{"formula": "α-HgI2", "sg": "P42/nmc", "case": "+1.2% biaxial strain in the (001) plane", "xc": "PBE+D3(BJ)", "remark": "doubtful", "mean electronic relative permittivity": 6.407, "long-wavelength refractive index (mean over directions)": 2.531, "observed": "unstrained HgI2 (P42/nmc): refractive index = 2.5 (at 589 nm)"}
{"formula": "ScTeCl", "case": "freestanding sheet, uniaxial ε = +2% along the shortest lattice translation", "xc": "r2SCAN+rVV10", "electron affinity [eV]": 4.92}
{"formula": "ZnNiAg", "sg": "P-62m", "xc": "LDA", "volume [Å³ per atom]": 13.5}
{"formula": "GeSi5", "sg": "Imm2", "case": "under uniaxial strain of +3% in the [001] direction", "xc": "GGA-PBEsol", "longest distance from Ge to its first shell of neighbours [Å]": 2.420, "mean transverse strain [%]": -0.799}
{"formula": "Sn2Ag2Li2Sb3As", "sg": "Fmm2", "case": "-0.8% equibiaxial strain in (100)", "xc": "GGA-PBE", "longest distance from Li to its first shell of neighbours [Å]": 3.383, "strain normal to the (100) plane [%]": 0.770}
{"formula": "ScGa2AlN4", "sg": "Pm", "xc": "LDA", "electron effective mass [electron masses]": 0.27}
{"formula": "ordered Mg0.5Zn0.5Cl2", "case": "freestanding sheet", "xc": "r²SCAN", "electron affinity [eV]": 3.13}
{"formula": "PtMg2", "sg": "Fm-3m", "xc": "revPBE", "bulk modulus [GPa]": 65}
{"formula": "cubic bismuth dioxide", "xc": "PET-MAD-S 1.6 (machine-learned potential)", "longitudinal speed of sound in a polycrystal [km/s]": 4.588, "transverse speed of sound in a polycrystal [km/s]": 2.705, "elastic Debye temperature [K]": 374.1}
{"formula": "scandium phosphate (ScPO4)", "sg": "I-4", "case": "+2.4% equibiaxial strain in (001)", "xc": "GGA-PBE", "remark": "doubtful", "hole mass (harmonic mean over directions) [m_e]": 2.004}
{"formula": "Ga4PAs2Sb", "sg": "Cm", "xc": "GGA-PBEsol", "remark": "doubtful", "elastic Debye temperature [K]": 321.6}
{"formula": "SnZrSr2O6", "sg": "P4/m", "case": "+2% equibiaxial strain in (001)", "xc": "HSE", "calculated smallest direct gap [eV]": 5.431}
{"formula": "ordered Ga0.5Al1.5O3", "sg": "R-3", "case": "ordered, space group R-3, 12% unlike pairs", "xc": "GGA-PBEsol", "remark": "doubtful: it includes the strain energy of another functional's geometry", "energy relative to the R3 order [meV/atom]": 1.350}
{"formula": "TaVSe5", "sg": "I4mm", "xc": "GGA-PBEsol", "density [g/cm³]": 4.108, "mean distance to the nearest neighbour [Å]": 2.333, "lattice constant a [Å]": 6.578, "lattice constant c [Å]": 11.71, "mean distance from the Se site to its 2 nearest neighbours [Å]": 2.387}
{"formula": "Cu", "sg": "Fm-3m", "xc": "LDA", "volume [Å³ per atom]": 10.9, "observed": "volume = 11.79 Å³/atom (293 K, diffraction)"}
{"formula": "MnCu3Li2F8", "sg": "R-3m", "xc": "PBE+U", "lattice constant a [Å]": 6.197, "lattice constant c [Å]": 15.55}